Calculated properties

Formula  Space group  Case  Method  Remark  Result  lab value
Mo3VSeTe7  P3m1  neutral V-on-Te antisite (site 5 of 7), 36-atom cell, from the pure elements  PET-OMat-S (machine-learned potential)  doubtful: it includes the strain energy of another functional's geometry  E_f 2.79 eV  -
LaTiPO  P4/nmm  As substituting for P, 1 in 8  HSE06  -  DOS within ~0.4 eV of E_F 0.329 states/eV per atom  -
4H-ZnS  P63mc  Pt substituting for Zn (site 1 of 2), 1 in 16  r²SCAN  -  energy of substitution 3.24 eV  -
In5P2Sb3  Immm  -  SevenNet-l3i5 (machine-learned potential)  without LO-TO splitting  highest optical phonon frequency at Γ 185 cm^-1  -
(0001)-oriented rhombohedral Au2Cu3 surface  R-3m  3.6 Å thick film  PBEsol+SOC  doubtful: the k-mesh, or the interpolation on it, may be too coarse  work function Φ 5.17 eV  -
tetragonal Co3GaAl2  P4/mmm  Cu substituting for Ga (CuGa), 1 out of 4  PBEsol  -  DOS within ~0.4 eV of E_F 0.490 states/eV per atom  -
YZnGa2  P4/mmm  Ca substituting for Y, 1 in 8  HSE06  -  energy of substitution 1.33 eV  -
monoclinic Ga4Al4N7P  Cm  neutral interstitial P (P_i), 32-atom simulation cell  HSE06  -  calculated widest gap in the density of states around E_F 0.532 eV; calculated E_LUMO − E_HOMO 0.000 eV  -
orthorhombic Sc3CAs  Cmcm  neutral As vacancy (VAs), 30-atom simulation cell, with respect to the elemental phases  r²SCAN  -  E_f 4.08 eV  -
(101)-oriented tetragonal Y4ScS4 surface  I4/m  9.1 Å thick film  vdW-DF-cx  -  work function Φ 3.06 eV  -
Rh8Pt  I4/mmm  -  HSE06  -  DOS within ~0.2 eV of E_F 0.941 states/eV per atom  -
(10-10)-oriented rhombohedral Pd5Ni surface  R32  6.7 Å thick film  r²SCAN  -  calculated band gap 0.00 eV  -
cubic perovskite SrSiO3  -  Mn substituting for Si (MnSi), 1 out of 8  r²SCAN  -  total spin magnetic moment of the cell 3 μ_B; maximum spin magnetic moment on a single atom 2.510 μ_B  -
La4In3  R-3  -  r²SCAN  -  DOS within ~0.4 eV of E_F 0.940 states/eV per atom  -
FeIn3  P42/mnm  -  PBEsol  -  strong-absorption onset (α = 10 μm⁻¹) 0.610 eV; 589 nm reflectivity 52.36 %; refractive index n (λ = 589 nm) 5.381; refractive index n (λ = 193 nm) 0.545; k (193 nm) 2.310  -
(110)-oriented tetragonal Au2GaSb surface  I-42d  11.2 Å thick film  HSE06  doubtful: it includes the strain energy of another functional's geometry  surface energy per unit area 0.40 J m⁻²  -
BaWO4  P21/m  -  r²SCAN  -  V/N 14.9 A^3/atom  -
orthorhombic Hf3GaN  Cmcm  -  PET-OMAD-S (machine-learned potential)  -  ΔH_f -1.12 eV/atom  -
tetragonal MnAu3  I4/mmm  -  r²SCAN  without LO-TO splitting  highest optical phonon frequency at Γ 161 cm^-1  -
CaMg3  P63/mmc  (10-11) surface, 7.9 Å film  r²SCAN  -  mean NN distance 3.155 Å; z_max − z_min of the slab's atomic positions 6.812 Å; shortest interatomic distance 3.054 Å  -
hexagonal Ta4Co3  P6/mmm  neutral interstitial B (B_i), supercell of 28 atoms, under cobalt-rich conditions  LDA  doubtful: it includes the strain energy of another functional's geometry  E_f -0.08 eV  -
tetragonal Mg4IrCu3  P4/mmm  -  PBEsol  -  DOS within ~0.4 eV of E_F 0.375 states/eV per atom  -
cubic PtCo3Al4  Im-3m  -  rVV10  -  net spin moment 0.18 Bohr magnetons per atom  -
orthorhombic Rh5Ge2Si  Pbam  -  HISS  -  calculated band gap 0.00 eV  -
C49 TiSi2  Cmcm  -  LDA  doubtful: it includes the strain energy of another functional's geometry  ΔH_f -0.68 eV/atom  TiSi2 (Fddd): formation enthalpy -160 kJ/mol (mass spectrometry)
(10-10)-oriented hexagonal Ti3Ru2Sn3 surface  P-62m  6.3 Å thick film  TM  -  DOS within ~0.2 eV of E_F 0.864 states/eV per atom  -
Sn6S5  C2/m  -  HSE06  -  calculated band gap 0.00 eV  -
monoclinic Ti3Nb3Ge4  C2  Al substituting for Ge (AlGe) (site 1 of 3), 1 out of 12  r2SCAN+SOC  doubtful: it includes the strain energy of another functional's geometry  energy of substitution 0.73 eV  -
tetragonal NdFe4Al8  I4/mmm  neutral Fe on the Al site (FeAl) (14-fold site), 26-atom simulation cell, with respect to the elemental phases  PET-OMat-S (machine-learned potential)  -  E_f 0.73 eV  -
(100)-oriented tetragonal PtNi8 surface  I4/mmm  3.7 Å thick film  MEAM (force field)  -  surface energy per unit area 1.77 J m⁻²  -
monoclinic AlGe13C2  Cm  closely spaced dopants  HSE12s  doubtful: it includes the strain energy of another functional's geometry  pair interaction energy (negative = attractive) 0.772 eV  -
monoclinic Pd3AgZn  C2/m  neutral Ag vacancy (VAg), 30-atom simulation cell, with respect to the elemental phases  r2SCAN+D3(BJ)  -  E_f 1.64 eV  -